Simulation summary

Cr2BaO4 (space group Pmmn)
functional: r2SCAN+U
volumetric mass density: 5.37 g/cc
decomposition energy ΔEd (compound minus competing phases): -64 meV per atom
measured: Cr2BaO4 (orthorhombic): density 4.9 g/cm³

Ca2NF (space group R-3m)
functional: r²SCAN
K0: 75 GPa

Ta3NaN5 (space group Cmcm), compare: mixture
functional: RPBE
GGA-RPBE atomic volume: 12.19 Å³ per atom
energy of formation E_f at the RPBE level: -0.793 eV/atom
measured: volume 11.69 Å³/atom (diffraction)

Hf2GaC (space group P63/mmc), (0001) surface
functional: r²SCAN
r²SCAN adsorption energy of H: -1.61 eV
r²SCAN adsorption energy of N: -3.17 eV
r²SCAN adsorption energy difference ΔE_H* − ΔE_N*: 1.56 eV